ZnO (zinc monoxide) (P42/mnm), -2.25% strain along [100], no Poisson relaxation | HSE06@PBE | theoretical smallest direct gap 2.644 eV; vs experiment: unstrained ZnO (P63mc): band gap = 3.2 eV (300 K)
La2FeAlO6 (P4/mmm) | SevenNet-0 (machine-learned potential) | shear modulus (Hill average) 92.02 GPa | Young's modulus (Hill average) 235.3 GPa | Poisson's ratio (Hill average) 0.279 | longitudinal speed of sound in a polycrystal 6.802 km/s | transverse speed of sound in a polycrystal 3.767 km/s | elastic Debye temperature 550.5 K
Sc5In2N7 (I4/mmm), (110) plane strained biaxially by -1% | PBE | volume 11.8 Å³/atom
cubic perovskite strontium titanium trioxide | PBEsol | lowest optical phonon at the zone centre (negative if imaginary) -69.99 cm⁻¹ | mean electronic relative permittivity 6.378 | long-wavelength refractive index (mean over directions) 2.526 | birefringence (extraordinary less ordinary index) 0.000; vs experiment: electronic permittivity = 5.2 (perovskite), refractive index = 2.3977 (at 610 nm); SrTiO3 (phase not stated): size of the birefringence = 0.001 (single crystal, 99% 18O-substituted, ferroelectric, approximate low-temperature maximum, zero field, rotating analyzer)
Ti2N2O (Cmc21) | PBE+U (remark: doubtful) | hole mass (harmonic mean over directions) 2.050 m_e
Ta3Co3Ge2Si (P-6) | PBEsol | density of states within about 0.2 eV of the Fermi level 0.756 states/eV per atom
NbSSe, sheet, +0.5% biaxial strain in its plane | LDA (VWN)+SOC | density of states within about 0.2 eV of the Fermi level 0.901 states/eV per atom
Cd4Mg2SeS5 (P3m1) | MACE-MPA-0+D3(BJ) (machine-learned potential) (remark: without LO-TO splitting) | highest zone-center phonon frequency 366 cm-1
Au2Cu2In3Sn (Pmm2) | PBEsol (remark: doubtful: it includes the strain energy of another functional's geometry) | formation energy -0.08 eV/atom
HfSe3, sheet | HSE06 | theoretical smallest direct gap 1.377 eV
Sn2ZrHfO6 (R3m) | PBEsol | mean electron effective mass 0.40 m_e
TiCo (P-6m2) | PBEsol | lattice constant a 2.820 Å | lattice constant c 3.758 Å | density 6.852 g/cm³ | mean distance to the nearest neighbour 2.486 Å
W4TiCN4 (P3m1) | PW91 (remark: doubtful: it includes the strain energy of another functional's geometry) | formation energy -0.40 eV/atom
InSbTe3, nanosheet | PBE (remark: doubtful) | electron affinity 4.89 eV
AlSbO4 (aluminium antimonate) (P3121) | PBEsol | mean electron effective mass 0.47 m_e
HfGeN2 (P4/mmm) | r2SCAN | lowest optical phonon at the zone centre (negative if imaginary) -211.6 cm⁻¹
VCoNiSi6 (I4mm) | PBEsol | formation energy -0.42 eV/atom
K2CdHgCl6 (P4/mmm), at 4.5 GPa | r2SCAN+rVV10 | theoretical band gap 0.46 eV
ThO2 (thorium(IV) oxide) (I41/amd) | LDA | volume 19.2 Å³/atom; vs experiment: ThO2 (Fm-3m): volume = 14.63 Å³/atom (diffraction)
Al2TaNbS8 (C2), (001) plane strained biaxially by +1.5% | PBEsol | volume 25.1 Å³/atom
YGaAl2N4 (Pm), with the lattice vectors of InGaAl2N4 | r2SCAN | static dielectric constant 9.9
Mn3Ni3AsP2 (P-6), ε_biax = +2.4% in the (0001) plane, all other strains zero | PBEsol | density of states within about 0.2 eV of the Fermi level 0.725 states/eV per atom | spin polarisation near the Fermi level -49.31 % | largest spin moment on one atom 2.419 μB | energy relative to the unstrained cell 16.47 meV/atom | mean in-plane stress, positive in tension 9.393 GPa
Zn3GeO4 (Cm) | rev-vdW-DF2 | formation energy -1.23 eV/atom
Cu8SbAs3 (Amm2) | PBE | formation energy 0.02 eV/atom